SO3 (P21/c): calculated and measured properties

Formation energy: calculated: r2SCAN+D4 -1.15 eV/atom; r2SCAN+rVV10 -1.164 eV/atom | measured: -454.5 kJ/mol, or -1.178 eV/atom (formation enthalpy, β, 298 K); -454.51 kJ/mol, or -1.1777 eV/atom (formation enthalpy, beta); -105.92 kcal/mol, or -1.1483 eV/atom (formation enthalpy, β, 298 K); -449.6 kJ/mol, or -1.165 eV/atom (formation enthalpy, β, single crystal, 298 K)
Density: calculated: r2SCAN+D4 2.56 g/cm³; r2SCAN+D3(BJ) 2.563 g/cm³; r2SCAN+rVV10 2.62 g/cm³ | measured: 2.42 g/cm³ (asbestos-like form)
Volume: calculated: rVV10 13.22 Å³/atom; PET-OMat-S+D3(BJ) (machine-learned potential) 13.52 Å³/atom; optB86b-vdW 12.96 Å³/atom; r2SCAN+D4 13 Å³/atom; r2SCAN+D3(BJ)+SOC 12.97 Å³/atom; rev-vdW-DF2 13.11 Å³/atom; optPBE-vdW 13.42 Å³/atom; r2SCAN+rVV10 12.7 Å³/atom; SevenNet-0+D3(BJ) (machine-learned potential) 13.53 Å³/atom; BEEF-vdW 14.25 Å³/atom; SevenNet-l3i5+D3(BJ) (machine-learned potential) 13.65 Å³/atom; HSE06+D3(BJ) 13.32 Å³/atom; PET-OMAD-S+D3(BJ) (machine-learned potential) 13.31 Å³/atom; r2SCAN+D3(BJ) 12.63 Å³/atom | measured: 13.78 Å³/atom (diffraction)